HSEsol run on L12 Mn3Ir in Pm-3m finished: a-axis length = 3.865 Å; vs observed: a = 3.78 Å (L12 (AuCu3 type))
B3LYP run on Ba2BiFeS5 in Pnma finished: Debye temperature θ_D = 206 K
r²SCANh run on γ-Ag2WO4 finished: atomic volume = 14.6 A^3/atom
B3LYP run on ZrO2 in P42/nmc finished: high-frequency dielectric constant = 4.73; vs observed: electronic permittivity 4.9 (tetragonal, orientation average)
GGA-PBEsol run on InI in Cmcm, r2SCAN+rVV10 optimized structure (remark: on the structure from r²SCAN+rVV10) finished: high-frequency dielectric constant = 10.2; vs observed: electronic permittivity 7.7
PBE0 run on lawsonite (CaAl2Si2O7(OH)2·H2O) in Cmcm finished: a-axis length = 5.832 Å, lattice constant b = 8.837 Å, unit-cell edge length c = 13.123 Å; vs observed: a = 5.85, b = 8.79, c = 13.122 Å (orthorhombic room-temperature phase (Cmcm), 300 K, X-ray diffraction, on the paper's own axes)
HISS run on m-GaTe, r2SCAN+rVV10 optimized structure finished: theoretical electronic band gap = 1.92 eV; vs observed: band gap 1.66 eV (monoclinic layered, photoluminescence)
HSE run on spinel CdIn2S4 finished: theoretical direct band gap = 2.37 eV; vs observed: smallest direct gap 2.47 eV (300 K, photovoltaic effect)